DFT results

ordered In₀.₄Ga₀.₆P (R3m) by PET-OMAD-S (machine-learned potential) (remark: without LO-TO splitting) => highest zone-center phonon frequency 365 cm⁻¹
CsCl-type CsBr, 3 GPa by r²SCAN+D3(BJ) (remark: without LO-TO splitting) => highest zone-center phonon frequency 105 cm⁻¹ [experiment: CsBr (Pm-3m) at ambient pressure: highest zone-centre phonon 76.39 cm⁻¹ (measured phonon dispersion)]
BN (P-6m2), -0.8% biaxial strain in the (0001) plane by r²SCAN+rVV10 (remark: without LO-TO splitting) => highest zone-center phonon frequency 1412 cm⁻¹ [experiment: unstrained BN (hexagonal, AA' stacking, P63/mmc): highest zone-centre phonon 1366 cm⁻¹ (Raman spectroscopy)]
BiSbSeTe₂, sheet, +0.5% in-plane biaxial strain by PET-OMat-S (machine-learned potential) (remark: without LO-TO splitting) => highest zone-center phonon frequency 172 cm⁻¹
TiS (P6₃/mmc) by PBEsol (remark: without LO-TO splitting) => highest zone-center phonon frequency 362 cm⁻¹
CoCu (P6̄m2) by MACE-MPA-0 (machine-learned potential) (remark: without LO-TO splitting) => highest zone-center phonon frequency 245 cm⁻¹
BaGa₂Al₂ (Imm2) by MACE-MPA-0 (machine-learned potential) (remark: without LO-TO splitting) => highest zone-center phonon frequency 276 cm⁻¹
Bi₇AsSe₄ (P3m1) by GFN1-xTB (tight binding) (remark: without LO-TO splitting) => highest zone-center phonon frequency 184 cm⁻¹